Computed values

| crystal | symmetry | system | theory | remark | highest zone-center phonon [cm-1] | experimental value |
|---|---|---|---|---|---|---|
| ZnHg2Te3 | I-4m2, tetragonal | - | DFT-LDA | without LO-TO splitting | 179 | - |
| Co2YSi2 | I4/mmm, tetragonal | - | DFT (PBEsol) | without LO-TO splitting | 416 | - |
| InScN2 | P-4m2, tetragonal | - | PET-OMAD-S (machine-learned potential) | without LO-TO splitting | 586 | - |
| Cu2WTa | Fm-3m, cubic | - | PET-MAD-S 1.6 (machine-learned potential) | without LO-TO splitting | 172 | - |
| Sr2AsI | R-3m, rhombohedral | - | DFT (PBEsol) | without LO-TO splitting | 152 | - |
| cubic Li2S | - | - | DFT (PBEsol) | without LO-TO splitting | 385 | highest zone-centre phonon 373 cm⁻¹ (powder, Raman spectroscopy) |
| HfSiC2 | P3m1 | at 4 GPa | DFT (PBEsol) | without LO-TO splitting | 801 | - |
| B2 AgSc | Pm-3m, cubic | +1% [001] uniaxial strain | r2SCAN meta-GGA | without LO-TO splitting | 164 | - |
| Li3As | P63/mmc, hexagonal | +2% [0001] uniaxial strain | DFT (PBEsol) | without LO-TO splitting | 441 | - |
| Zr2CB | P-3m1 | - | PET-OMat-S (machine-learned potential) | without LO-TO splitting | 525 | - |
| AlCuAg | P3m1, trigonal | - | PET-OMat-S (machine-learned potential) | without LO-TO splitting | 309 | - |
| B1 BaS | - | - | DFT-LDA | without LO-TO splitting | 157 | highest zone-centre phonon 150 cm⁻¹ (infrared reflection TO mode) |
| A15 IrV3 | - | - | r2SCAN meta-GGA | without LO-TO splitting | 344 | - |
| AlB2N2P | I-4m2 | - | DFT (PBEsol) | without LO-TO splitting | 938 | - |
| OsB2 | P63/mmc, hexagonal | - | DFT (PBEsol) | without LO-TO splitting | 726 | - |
| WSiC2 | P3m1, trigonal | - | DFT (PBEsol) | without LO-TO splitting | 780 | - |
| GaScN2 | R-3m, rhombohedral | at p = 16 GPa | DFT (PBEsol) | without LO-TO splitting | 691 | - |
| Zn2SSe | P3m1, trigonal | (0001)-plane biaxial strain: +0.8% | Stillinger-Weber (force field) | without LO-TO splitting | 442 | - |
| W2CSi | Pmm2, orthorhombic | - | DFT (PBEsol) | without LO-TO splitting | 651 | - |
| vacancy-ordered double perovskite SnRb2Cl6 | - | - | DFT (PBEsol) | without LO-TO splitting | 302 | highest zone-centre phonon 318 cm⁻¹ (at room temperature, by Raman spectroscopy, on small crystals) |
| Zn2HgS3 | I-4m2, tetragonal | - | Stillinger-Weber (force field) | without LO-TO splitting | 453 | - |
| alpha-quartz SiO2 | P3221, trigonal | - | DFT (PBEsol) | without LO-TO splitting | 1138 | highest zone-centre phonon 1157 cm⁻¹ (1.5 K, infrared reflectivity fit) |
| MoAg | Pmma | - | DFT (PBEsol) | without LO-TO splitting | 207 | - |
| fluorite-type NbH2 | Fm-3m, cubic | +1.2% [001] uniaxial strain | DFT (PBEsol) | without LO-TO splitting | 1294 | - |
| Hg2SSe | P3m1, trigonal | - | PET-OMAD-S (machine-learned potential) | without LO-TO splitting | 242 | - |
| rhombohedral Al4C3 | R-3m | - | DFT (PBEsol) | without LO-TO splitting | 857 | highest zone-centre phonon 864.4 cm⁻¹ (powder, Raman) |
| Pt2Cu3 | P-3m1 | - | PET-OMAD-S (machine-learned potential) | without LO-TO splitting | 259 | - |
| Li2CP2 | I4/mmm, tetragonal | - | DFT-LDA | without LO-TO splitting | 1252 | - |
| AgMgSb | F-43m, cubic | - | PET-OMAD-S (machine-learned potential) | without LO-TO splitting | 178 | - |
| InCuAu2 | P3m1, trigonal | - | DFT (PBEsol) | without LO-TO splitting | 209 | - |
| In2BAsSb2 | I-4m2, tetragonal | - | DFT (PBEsol) | without LO-TO splitting | 475 | - |
| HfMoN2 | P-6m2 | - | SevenNet-0 (machine-learned potential) | without LO-TO splitting | 681 | - |